Calculations on monoclinic Rh$_6$Ga$_{19}$ in C2/m with r²SCAN yield a mean atomic volume of 16.0 Å³ per atom.
Calculations on trigonal LiBi$_9$Si$_6$O$_{26}$ in P3 with DD-r2SCANH with spin-orbit coupling yield an E$_g$^dir − E$_g$ (DD-r2SCANH) of 0.20 eV.
Calculations on hexagonal BaGaGe(10$\bar{1}$4) in P6$_3$/mmc with r²SCAN (remark: on (10−14), N next to Ba, H to Ga) yield a r²SCAN co-adsorption energy of adjacent NH$_3$ fragments of -0.58 eV.
Calculations on tetragonal Heusler Rh$_2$FeSn with r²SCAN yield a modulus of rigidity of 84 GPa and a Young's modulus E of 222 GPa.
With r²SCAN, we obtain for tetragonal Hf$_2$TaGe$_2$(211) in P4/mbm (remark: on (211), with the saddle 0.66 eV below the gas) an E$_a$(H$_2$(g) dissociative adsorption, r2SCAN) of 0 eV.
With r2SCAN+rVV10, we obtain for tetragonal SrBe$_2$N$_2$ in I4/mcm a density ρ of 3.78 g cm⁻³, a decomposition energy (negative if stable) of -122 meV/atom and an E$_{coh}$ of 5.12 eV/atom.
Calculations on the (2-1-12) surface of KNiIO6 in P312 (no spin) with r2SCAN+U yield a surface energy σ of 0.70 J/m².
With r²SCAN, we obtain for a neutral missing In atom in tetragonal Rh$_2$HfIn in I4/mmm a change in total supercell magnetisation on introducing a vacancy of 0.00 Bohr magnetons.
Calculations on triclinic Ca$_4$ZrTi$_3$O$_{12}$ in P$\bar{1}$ with HSE yield a calculated bandgap of 3.99 eV.
With r2SCAN+rVV10, we obtain for rhombohedral tricalcium tungstate in R$\bar{3}$ a mean atomic volume of 13.7 Å³ per atom. As measured, Ca3WO6 (P21/c) has a volume of 12.91 Å³/atom (diffraction).
Calculations on Li on Zn's site in ZnTiN2 in Pna21 with the study of a defect (r2SCAN, against HSE06's band edges, with one trapped carrier's self-interaction removed) yield a ΔE$_f$ of the defect at midgap under optimal growth conditions for its formation of 1.73 eV.
With r2SCAN+rVV10, we obtain for trigonal Mg$_2$MnF$_6$ in P$\bar{3}$1m a density ρ of 3.55 g cm⁻³, a decomposition energy (negative if stable) of 26 meV/atom and an E$_{coh}$ of 4.90 eV/atom.
Calculations on Y3Ni2Zn9 in Immm with r²SCAN yield a mean atomic volume of 16.8 Å³ per atom.
With r²SCAN, we obtain for orthorhombic CsYCdSe$_3$ in Cmcm a mean atomic volume of 32.1 Å³ per atom. Experiment gives it a volume of 30.91 Å³/atom (153 K, diffraction).
With r2SCAN+rVV10, we obtain for Li3Ga14 in R3m a B$_0$ of 55 GPa.
Calculations on SbSiTe3 in R-3 with r2SCAN+rVV10 yield a density ρ of 5.46 g cm⁻³, a decomposition energy (negative if stable) of -25 meV/atom and an E$_{coh}$ of 3.16 eV/atom.